With r2SCAN+D4, we obtain for GaAl4As5 (I-4m2) a mean atomic volume of 22.6 Å³ per atom. With PET-OMat-S (machine-learned potential), we obtain for MgCd2Te3 (Cc) a mean atomic volume of 35.7 Å³ per atom. With HSE12+SOC, we obtain for Pt3ZnPb2 (Cmcm) a mean atomic volume of 19.9 Å³ per atom. Calculations on Mn16SiGe (C2/m) with SevenNet-l3i5 (machine-learned potential) yield a mean atomic volume of 11.0 Å³ per atom. Calculations on Mg12Zn2In3Ga (P-6) with HSE06 yield a mean atomic volume of 21.3 Å³ per atom. With r²SCAN, we obtain for NiSbTe (P2_13) a mean atomic volume of 21.3 Å³ per atom. Measurements on AgNO3 (Pbca) find a volume of 12.97 Å³/atom (diffraction). Calculations on AgNO3 (P2_12_12) with LDA (remark: doubtful: it relaxed to a cell whose proportions differ from the given one's by over 8%) yield a mean atomic volume of 11.9 Å³ per atom. With r2SCAN+rVV10, we obtain for NiAlGe (F-43m) a mean atomic volume of 14.5 Å³ per atom. With PBEsol, we obtain for WIr5Al4 (P4/mmm) a mean atomic volume of 13.6 Å³ per atom. Calculations on Cd2HgTe3 (Cc) with r2SCAN+D3(BJ) yield a mean atomic volume of 34.7 Å³ per atom. Calculations on Rh4Cu3NiAl4 (Amm2) with PBEsol yield a mean atomic volume of 15.3 Å³ per atom. Calculations on CdHg2S3 (Imm2) with PET-OMat-S (machine-learned potential) yield a mean atomic volume of 26.7 Å³ per atom.